DFT results

r2SCAN+rVV10 shifted to the HSE06 gap predicts that C14H13BClF2N3O (P-1) has an index of refraction at 47° to the b-axis for a wavelength of 589 nm of 1.57, a refractive index n at 23° from [100] (λ = 589 nm) of 1.90 and a n (λ = 589 nm, E at 40° to c) of 3.63.
r2SCAN+rVV10 gives the 121Sb Mössbauer effect in CuF5Sb (C2/c) a δIS (Sb, rel. to InSb) of -6.76 mm/s, a signed quadrupole coupling constant (QCC) of Sb of 13.43 mm/s, a principal component of the electric field gradient at the antimony site of -30.6 ×10²¹ V/m² and an asymmetry parameter of the electric field gradient at Sb of 0.05.
r2SCAN+U gives CaNiO3 (I4/mcm) an absorptive part of the interband relative permittivity at 0.5 eV of 37, an absorptive part of the interband relative permittivity at 0.75 eV of 24, an absorptive part of the interband relative permittivity at 1 eV of 13, an absorptive part of the interband relative permittivity at 1.25 eV of 8.9, an absorptive part of the interband relative permittivity at 1.5 eV of 6.6 and an absorptive part of the interband relative permittivity at 2 eV of 5.4.
r2SCAN+rVV10 predicts that BeHP (C2/m) has a principal component of the electric field gradient at the beryllium site of 0.128 ×10²¹ V/m², an asymmetry parameter of the electric field gradient at Be of 0.06, a Be quadrupolar coupling constant CQ (absolute value) of 0.164 MHz, a highest NQR transition frequency for Be of 0.082 MHz, a principal component of the electric field gradient at the phosphorus site of 6.15 ×10²¹ V/m² and an asymmetry parameter of the electric field gradient at P of 0.00.
r²SCAN predicts that AuZr4S8 (F-43m) has an average partial charge on gold by Bader partitioning of 0.30 e, an average partial charge on zirconium by Bader partitioning of 2.14 e and an average partial charge on sulfur by Bader partitioning of -1.11 e.
Experimentally, NV (Fm-3m) has a bulk modulus of 267.7 GPa (film, from elastic constants measured by line-focus acoustic microscopy). r²SCAN predicts that WC-type NV has a compression modulus of 358 GPa.
r²SCAN gives Pd9SnY2 (P4/mmm) a spectral reflectance R(λ) at 450 nm of 55 %, a spectral reflectance R(λ) at 550 nm of 53 %, a spectral reflectance R(λ) at 633 nm of 53 % and a spectral reflectance R(λ) at 650 nm of 53 %.
r²SCAN gives Ca5Au2 (C2/c) a mean Bader basin volume V_Bader of Ca of 19.9 Å^3 and a mean Bader basin volume V_Bader of Au of 61.2 Å^3.
r2SCAN+U predicts that Fe2O5Ti (P1) has a magnetization of 0.32 T.
r2SCAN+rVV10 predicts that C4H16CaCl2N8O4 (P2_1/c) has an energy above the convex hull of 11 meV per atom, a cohesive energy per atom of 4.29 eV atom⁻¹ and a mass per unit volume of 1.67 g/cm³.
r²SCAN gives NbNi6W (Pmm2) a plasma frequency ωp of 3.26 eV, a Fermi-surface rms average of vF of 2.90 ×10⁵ m/s, a ρ·λ of 14.7 ×10⁻¹⁶ Ω m², an ωp,min of 2.36 eV, an ωp,max of 4.24 eV and a ρλ along the most favorable axis of 9.03 ×10⁻¹⁶ Ω m².
r2SCAN+rVV10 gives PbTiOF4 (Pbcm) a lead 6s occupation number per atom of 1.9, a VBM-referenced center of mass of the occupied Pb 6s partial DOS of -4.00 eV, a lead 6p occupation number per atom of 0.6, a VBM-referenced center of mass of the occupied Pb 6p partial DOS of -3.14 eV, a titanium 3d occupation number per atom of 1.8 and a VBM-referenced center of mass of the occupied Ti 3d partial DOS of -3.06 eV.